Calculations on rhombohedral Sn2GeSi3N8 in R3m, #160 with HSE06 yield a computed widest gap near the Fermi level of 2.875 eV and a computed gap between filled and empty levels of 2.875 eV.
With revPBE0, we obtain for an As substitutional on Sb in monoclinic AlIn3P3Sb in Pm, #6 (on 1 of 4 sublattice sites) a computed widest gap near the Fermi level of 1.538 eV and a computed gap between filled and empty levels of 1.538 eV.
Calculations on a Zn substitutional on Al (site 2 of 2) in monoclinic Al2ScB3N6 in Cm, #8 (on 1 of 6 sublattice sites) with GGA-PBEsol (remark: doubtful: the moment doesn't fit the electron count, so bands are partly filled on this k-mesh) yield a computed widest gap near the Fermi level of 2.161 eV and a computed gap between filled and empty levels of 0.000 eV.
Calculations on Hg substituting for Al (site 2 of 2) in In4Al2P3As3 in R3 (1 in 4) with GGA-PBEsol yield a computed widest gap near the Fermi level of 0.429 eV and a computed gap between filled and empty levels of 0.000 eV.
Calculations on monoclinic Sn2Ge3Si7 in Pm, #6 with HLE17 yield a computed widest gap near the Fermi level of 0.833 eV and a computed gap between filled and empty levels of 0.833 eV.
With r²SCAN+rVV10, we obtain for a Si substitutional on In in tetragonal In2AgNaTe4 in I-42m, #121 (on 1 of 10 sublattice sites) a computed widest gap near the Fermi level of 0.555 eV and a computed gap between filled and empty levels of 0.000 eV.
Calculations on a neutral S vacancy (next to 6 Sr) in BaSr3S4 in P4/mmm (32-atom cell) with GGA-PBEsol yield a computed widest gap near the Fermi level of 1.649 eV and a computed gap between filled and empty levels of 0.000 eV.
When SrHfO3 (cubic perovskite, Pm-3m) is measured, the band gap is 6.1 eV. Calculations on tetragonal perovskite strontium hafnate with PBEsol0 yield a computed widest gap near the Fermi level of 6.456 eV and a computed gap between filled and empty levels of 6.456 eV.
With HSE06, we obtain for a Se substitutional on Cl in cubic potassium hexachloromanganate(IV) in Fm-3m, #225 (on 1 of 24 sublattice sites) (remark: doubtful) a computed widest gap near the Fermi level of 1.148 eV.
Calculations on a neutral In-site vacancy (site 2 of 3) in monoclinic GaIn6ScN8 in C2/m, #12 (periodic cell with 32 atoms) with HISS yield a computed widest gap near the Fermi level of 0.372 eV, a computed gap between filled and empty levels of 0.000 eV, a net spin moment of the cell of 3 μB and a largest spin moment on one atom of 0.583 μB.
With M06-SX, we obtain for Se substituting for Te (site 1 of 5) in Pb7HgTe8 in Pmmm (1 in 16) a computed widest gap near the Fermi level of 0.588 eV and a computed gap between filled and empty levels of 0.588 eV.
Calculations on a Li substitutional on Na in orthorhombic Na2CsH3 in Immm, #71 (on 1 of 18 sublattice sites) with DD-RSH-CAM yield a computed widest gap near the Fermi level of 5.304 eV and a computed gap between filled and empty levels of 5.304 eV.
With HSE06, we obtain for a neutral Sn-site vacancy (next to 6 Te) in triclinic Sn3Ge3STe5 in P1, #1 (periodic cell with 24 atoms) a computed widest gap near the Fermi level of 0.485 eV and a computed gap between filled and empty levels of 0.000 eV.
Calculations on an As substitutional on Mg in tetragonal magnesium aluminate in I41/amd, #141 (on 1 of 4 sublattice sites) with DD-r²SCANH yield a computed widest gap near the Fermi level of 3.713 eV, a computed gap between filled and empty levels of 3.713 eV, a net spin moment of the cell of 1 μB and a largest spin moment on one atom of 0.439 μB.
With r²SCAN, we obtain for In substituting for Hg in HgF2 in Fm-3m (1 in 16) a computed widest gap near the Fermi level of 1.470 eV and a computed gap between filled and empty levels of 0.000 eV.
With HSE06+D3(BJ), we obtain for a Cd substitutional on Zn (next to 2 Br and 2 Cl) in orthorhombic ordered ZnCl1.5Br0.5 in Pmm2, #25 (on 1 of 8 sublattice sites) a computed widest gap near the Fermi level of 4.291 eV and a computed gap between filled and empty levels of 4.291 eV.
Calculations on neutral Zn on the Cd site in tetragonal Zn2CdSeTe2 in I-4m2, #119 (periodic cell with 30 atoms) with HSE06 yield a computed widest gap near the Fermi level of 1.728 eV and a computed gap between filled and empty levels of 1.728 eV.
With HSE06, we obtain for neutral Li on the S site in orthorhombic lithium sulfate in Cmcm, #63 (periodic cell with 42 atoms) a computed widest gap near the Fermi level of 3.288 eV, a computed gap between filled and empty levels of 2.195 eV, a net spin moment of the cell of 5 μB and a largest spin moment on one atom of 1.162 μB.
With B3LYP, we obtain for Cs2GeSe4 in C2/m a computed widest gap near the Fermi level of 2.989 eV and a computed gap between filled and empty levels of 2.989 eV.
With RS-DDH, we obtain for a Cs substitutional on Rb in monoclinic rubidium metaphosphate in P21/c, #14 (on 1 of 8 sublattice sites) a computed widest gap near the Fermi level of 9.405 eV and a computed gap between filled and empty levels of 9.405 eV.
With MS-B86bl, we obtain for a neutral Ba vacancy (site 2 of 2) in Ba3Ti2SnO9 in P-3m1 (30-atom cell) a computed widest gap near the Fermi level of 1.781 eV and a computed gap between filled and empty levels of 0.000 eV.
Calculations on 2H-BaNiO3 in P63/mmc with DD-r²SCANH yield a computed widest gap near the Fermi level of 3.586 eV and a computed gap between filled and empty levels of 3.586 eV.
Calculations on a neutral native Ru interstitial in trigonal RuKTeO6 in P312, #149 (periodic cell with 27 atoms) with HSE06 (remark: not the ground state; doubtful) yield a computed widest gap near the Fermi level of 1.107 eV.
With GGA-PBEsol, we obtain for triclinic Ti4Al8Mg4SO23 in P1, #1 a computed widest gap near the Fermi level of 2.423 eV and a computed gap between filled and empty levels of 2.423 eV.
Experiment gives ZrO2 (P21/c) a band gap of 5.5 eV. Calculations on orthorhombic zirconia in Pca21, #29 with r²SCAN+D3(BJ) yield a computed widest gap near the Fermi level of 4.417 eV and a computed gap between filled and empty levels of 4.417 eV.
With LDA, we obtain for a Zn substitutional on Al (site 2 of 3) in rhombohedral Al5InN4As2 in R3, #146 (on 1 of 10 sublattice sites) (remark: doubtful) a computed widest gap near the Fermi level of 0.537 eV.
Calculations on triclinic sodium orthotitanate in P-1, #2 with HSE06 yield a computed widest gap near the Fermi level of 4.952 eV and a computed gap between filled and empty levels of 4.952 eV.
Calculations on an In substitutional on Hf in cubic hafnium pyrovanadate in Pa-3, #205 (on 1 of 4 sublattice sites) with HSE06 yield a computed widest gap near the Fermi level of 4.009 eV, a computed gap between filled and empty levels of 0.000 eV, a net spin moment of the cell of 1 μB and a largest spin moment on one atom of 0.074 μB.
Calculations on trigonal Ga3In3P2As4 in P3m1, #156 with HSE06 yield a computed widest gap near the Fermi level of 0.811 eV and a computed gap between filled and empty levels of 0.811 eV.
With HSE06, we obtain for trigonal ZnCaO2 in P3121, #152 a computed widest gap near the Fermi level of 4.045 eV and a computed gap between filled and empty levels of 4.045 eV.
Calculations on monoclinic YSrF5 in C2/c, #15 with HSE12s yield a computed widest gap near the Fermi level of 10.13 eV and a computed gap between filled and empty levels of 10.13 eV.
In the lab, MoSSe (Janus 1H monolayer, P3m1) shows an optical gap of 1.75 eV (monolayer, 77 K, photoluminescence). Calculations on MoSSe in P3m1 with DD-RSH-CAM yield a computed widest gap near the Fermi level of 1.068 eV and a computed gap between filled and empty levels of 1.068 eV.